Formula, Symmetry, Case, lab value, Functional, Remark, Result
Ge₃Si₃N₈, #6, "O_N (site 4 of 8), 12.5% O", -, HSE06@PBE, -, computed max. energy gap near E_F 1.303 eV; computed energy gap between occupied and unoccupied states 1.127 eV; cell spin magnetic moment 1 Bohr magnetons; largest single-site spin moment (m_max) 0.205 Bohr magnetons
MgCd₃Zn₂Te₆, #156, "neutral Vac_Te (site 6 of 6), 36-atom cell", -, PBE+D3, -, computed max. energy gap near E_F 0.872 eV; computed energy gap between occupied and unoccupied states 0.872 eV
Mg₂SnSiN₄, #82, "neutral Sn_Si, 32-atom cell", -, DFT (PBEsol), -, computed max. energy gap near E_F 1.983 eV; computed energy gap between occupied and unoccupied states 1.983 eV
Mg₃ICl₅, #157, "neutral Mg_Cl (site 1 of 2), 27-atom cell", -, hybrid DFT (HSE06), -, computed max. energy gap near E_F 2.107 eV; computed energy gap between occupied and unoccupied states 1.240 eV; cell spin magnetic moment 1 Bohr magnetons; largest single-site spin moment (m_max) 0.060 Bohr magnetons
Pb₅SSe₄, #12, "Al_Pb (site 1 of 3), 1 in 15", -, AM05, -, computed max. energy gap near E_F 0.676 eV; computed energy gap between occupied and unoccupied states 0.000 eV
Hf3Si3N8, R3, -, -, WC, -, computed max. energy gap near E_F 2.699 eV; computed energy gap between occupied and unoccupied states 2.699 eV
chalcopyrite magnesium silicon nitride, -, "Sb_Mg, 1 in 10", "undoped MgSiN2 (wurtzite-type superstructure, orthorhombic, Pna21): band gap = 5.6 eV (powder, X-ray absorption and emission spectroscopy)", HSEsol, -, computed max. energy gap near E_F 1.804 eV; computed energy gap between occupied and unoccupied states 0.448 eV; cell spin magnetic moment 0.981 Bohr magnetons; largest single-site spin moment (m_max) 0.283 Bohr magnetons
GaP, I-4m2, "neutral Ga vacancy, under +1.2% of biaxial strain in the (001) plane, 32-atom cell", "undoped GaP (phase not stated): band gap = 2.24 eV (indirect, approximate)", DFT (PBE), "doubtful: the moment doesn't fit the electron count, so bands are partly filled on this k-mesh", computed max. energy gap near E_F 1.090 eV; computed energy gap between occupied and unoccupied states 0.000 eV
NaBaBi, #157, -, -, HSEsol, -, computed max. energy gap near E_F 0.927 eV; computed energy gap between occupied and unoccupied states 0.927 eV
zinc-blende ScN, F-43m, -, ScN (Fm-3m): band gap = 0.9 eV, hybrid DFT (HSE06), -, computed max. energy gap near E_F 3.636 eV; computed energy gap between occupied and unoccupied states 3.636 eV
SnGe₂Si₃N₈, #5, -, -, HSEsol, -, computed max. energy gap near E_F 3.801 eV; computed energy gap between occupied and unoccupied states 3.801 eV
MgZnSn₂O₆, #146, "Al_Sn (site 2 of 2), 1 in 8", -, DFT (PBE), -, computed max. energy gap near E_F 1.927 eV; computed energy gap between occupied and unoccupied states 0.000 eV
2H-molybdenum(IV) telluride, -, under +1% of biaxial strain in the (0001) plane, "unstrained MoTe2 (2H, P63/mmc): band gap = 1.0 eV (bulk, indirect)", rev-vdW-DF2, -, computed max. energy gap near E_F 0.651 eV; computed energy gap between occupied and unoccupied states 0.651 eV
Al3B2P2As3, R3m, "Si substituting for P (next to 1 B), 1 in 6", -, hybrid DFT (HSE06), -, computed max. energy gap near E_F 1.058 eV; computed energy gap between occupied and unoccupied states 0.000 eV
SnSi₆C₇, #160, "Ga_Si (site 5 of 6), 5.56% Ga", -, DFT (PBEsol), -, computed max. energy gap near E_F 0.589 eV; computed energy gap between occupied and unoccupied states 0.000 eV
InGaP₂, #156, -, InGaP2 (phase not stated): band gap = 1.8 eV, PBE+D4, -, computed max. energy gap near E_F 0.542 eV; computed energy gap between occupied and unoccupied states 0.542 eV